Simulation summary

We ran PBEsol on Y2IrPdC in P4/mmm and found that its density of states within about 0.4 eV of the Fermi level is 0.417 states/eV per atom.
When SrPb2Te3 in P-3m1 is calculated with r²SCAN, the calculated smallest direct gap is 1.572 eV.
We ran PBEsol on U2SbAsSe2 in P21/m and found that its net moment is 0.81 μB/atom.
We ran MGGAC on Sc₈As₃SeS₄ in R3̄m and found that its density of states within about 0.4 eV of the Fermi level is 0.402 states/eV per atom.
When AlGa₈Ni₆ in R3̄ is calculated with PBEsol, the bulk modulus is 143 GPa.
We ran PBEsol on Co substituting for Ni (12-fold site) in Ni5InP in P4/mmm (1 in 20) and found that its substitution energy is 0.66 eV.
We ran HISS on the (11-20) surface of SrNiF6 in R-3m (7.1 Å film) and found that its ionization energy is 11.90 eV.
When the (100) surface of HfTaN in P4/nmm (6.5 Å film) is calculated with r²SCAN, the density of states within about 0.2 eV of the Fermi level is 0.644 states/eV per atom.
We ran HSE06 on SnMgKRbTe₄ in I222 and found that its hole mass (harmonic mean over directions) is 0.674 m_e and its energy of mixing from K2MgSnTe4 and Rb2MgSnTe4 in the I-42m structure is 1.896 meV/atom.
We ran PET-OMat-S (machine-learned potential) on Ga on the Si site (site 4 of 7) in GeSi₇C₇Sn in P3m1 (substitution level 1/21) and found that its substitution energy is -0.09 eV.
When the (110) surface of AgAlTe2 in Pmn21 (7.9 Å film) is calculated with HSE06, the calculated smallest direct gap is 2.465 eV. When bulk AgAlTe2 (I-42d) is measured, the band gap is 2.27 eV (300 K, room-temperature measurement quoted from Tell et al.).
When silver tetracyanoborate in P4̄3m is calculated with PET-MAD-S 1.6 (machine-learned potential), the longitudinal speed of sound in a polycrystal is 4.830 km/s, the transverse speed of sound in a polycrystal is 1.285 km/s and the elastic Debye temperature is 164.2 K.
When BaLiP (112̄0) in P6₃/mmc (slab thickness = 9.0 Å) is calculated with HSE06, the surface energy is 0.73 J/m2.
We ran OFR2 on CoNb₂TiHf₃Sb₂ in Amm2 and found that its density of states within about 0.4 eV of the Fermi level is 0.651 states/eV per atom and its energy of mixing from Hf3Ti3CoSb2 and Hf3Nb3CoSb2 in the P-62m structure is -3.887 meV/atom.
We ran rVV10 on Cd₄AsSe₂I in I4̄ (remark: doubtful: it includes the strain energy of another functional's geometry) and found that its energy of formation is -0.46 eV/atom.
When a neutral Ra vacancy in Sr₃RaS₄ in Cmmm (32 atoms per supercell) is calculated with r2SCAN+D4, the calculated widest gap near the Fermi level is 2.889 eV and the calculated gap between filled and empty levels is 0.000 eV.
We ran r2SCAN+D4 on AlCuSTe in Cc and found that its calculated widest gap near the Fermi level is 1.859 eV and its calculated gap between filled and empty levels is 1.859 eV.
When ordered Sc₀.₅Ga₀.₂₅Al₀.₂₅N (010) in C2/m (slab thickness = 7.7 Å) is calculated with LDA, the ionization energy is 4.22 eV.
We ran r2SCAN-L on a (101̄1) thin film of strontium monoxide (about 15 Å thick, with sulfur in place of the outermost oxygen) and found that its calculated band gap is 1.37 eV.
When W substituting for Mo in Ti2MoSi2 in P4/mbm (1 in 6) is calculated with r²SCAN, the lattice constant a is 6.513 Å, the lattice constant c is 3.474 Å, the mean distance from the doped site to its 4 nearest neighbours is 2.563 Å and the change in volume per atom is -0.088 %.
We ran HSE06 on the (100) surface of GeSiC in I-4m2 (8.3 Å film) (remark: doubtful: it includes the strain energy of another functional's geometry) and found that its surface energy is 1.48 J/m2.
We ran rev-vdW-DF2 on a neutral Zn vacancy in Zn₂Ti₃N in P4₁32 (24 atoms per supercell) and found that its density of states within about 0.4 eV of the Fermi level is 0.954 states/eV per atom.
When NiRbCsCl₅ in Imm2 is calculated with r²SCAN, the mean distance from Rb to its 10 nearest neighbours is 3.529 Å.
We ran HSE06 on Ti₂CO (110) in I4₁/amd (slab thickness = 4.5 Å) and found that its work function is 3.08 eV.